Computed values

Within PET-OMat-S (machine-learned potential), Ag2CoPb (Fm-3m) (remark: not the ground state) is found to have a volume of 19.1 Å³ per atom.

B2 nickel monoaluminide (Pm-3m) (uniaxially strained by +2% along [111]) was studied in EAM (force field), where its strain energy Es equals 3.831 meV/atom and its stress along the uniaxial loading direction (positive for tension) equals 5.264 GPa.

Within PW91, L12 Fe3Ni (Pm-3m) is found to have a net magnetization of 1.47 μ_B/atom.

rhombohedral cesium tribromogermanate (R3m) (-1% (0001) biaxial strain) was studied in DFT (PBE) (remark: doubtful), where its cell length c equals 10.51 Å and its ε⊥ (normal to the (0001) plane) equals 1.187 %. As measured, unstrained CsGeBr3 (R3m) has a = 7.905, c = 9.976 Å (powder X-ray diffraction).

Mg6WSeO12 (R-3) was studied in PET-OMAD-S (machine-learned potential), where its min. optical phonon freq. at Γ (imag. as negative) equals 129.9 cm-1.

A 2D sheet of SrHfTe6 was studied in BLYP (remark: doubtful), where its work function equals 5.27 eV.

Within r2SCAN+rVV10, Ge3Bi2Te6 (R3m) ((0001) biaxial strain, ε∥ = +1%, ε⊥ = 0) is found to have an electronic density of states near the Fermi level (within about 0.4 eV) of 0.230 states/eV per atom, a strain energy Es of 1.576 meV/atom and an average in-plane normal stress (+ tensile, − compressive) of 0.906 GPa.

WGeSiO6 (P2) (uniaxially strained by +1.5% along [001]) was studied in MACE-MPA-0 (machine-learned potential), where its volume equals 17.6 Å³ per atom.

Within DFT (r2SCAN), CsCl-type AuLi (Pm-3m) (remark: without LO-TO splitting) is found to have a maximum zone-center phonon frequency (no LO-TO splitting) of 326 cm-1.

Within DFT (PBEsol), cadmium monosulfide (CdS) (P63mc) (constrained to the CdSe lattice) is found to have a VRH shear modulus G of 19.38 GPa, a VRH-averaged elastic modulus E of 48.32 GPa, a C11 of 59.45 GPa, a C12 of 20.86 GPa and a C13 of 15.28 GPa. Experiment gives unstrained CdS (P63mc) a Young's modulus of 45 GPa. Experiment gives unstrained CdS (greenockite, P63mc) a C12 of 54 GPa (single crystal, 298 K). Experiment gives unstrained CdS (hexagonal, P63mc) a shear modulus of 15 GPa (polycrystal, 293 K) and a C13 of 47.9 GPa (single crystal, 293 K, ultrasonic). Experiment gives unstrained CdS (wurtzite, P63mc) a C11 of 84.31 GPa (single crystal, 300 K, adiabatic).

Within DFT (PBE), WMo3N4 (P-6m2) (remark: doubtful: it includes the strain energy of another functional's geometry) is found to have a formation enthalpy of -0.32 eV per atom.

Within DFT (PBEsol), SrFCl (P4/nmm) (constrained to the BaFCl lattice) is found to have an average nearest-neighbour interatomic distance of 2.802 Å.

Within DFT (PBEsol), TaAl (P4/mmm) (uniaxially strained by +2% along [001]) (remark: doubtful) is found to have an electronic density of states near the Fermi level (within about 0.2 eV) of 0.341 states/eV per atom.

Within DFT (PBEsol), Cs2Sn2Br3I3 (Cmmm) (-1.5% uniaxial strain along [100]) is found to have a strain energy Es of 1.404 meV/atom and a stress along the uniaxial loading direction (positive for tension) of -0.728 GPa.

Within DFT (PBE), Nd6Ni2Sn (Immm) is found to have an a of 9.443 Å, a b of 10.21 Å and a cell length c of 10.50 Å.

9R Li (R-3m) was studied in PET-MAD-S 1.6 (machine-learned potential), where its VRH shear modulus G equals 6.39 GPa, its VRH-averaged elastic modulus E equals 16.54 GPa, its C11 equals 23.83 GPa, its C12 equals 13.19 GPa, its C13 equals 3.91 GPa and its C33 equals 31.26 GPa. Experiment gives Li (Im-3m) a shear modulus of 4.24 GPa. Experiment gives Li (bcc, Im-3m) a Young's modulus of 11.7 GPa.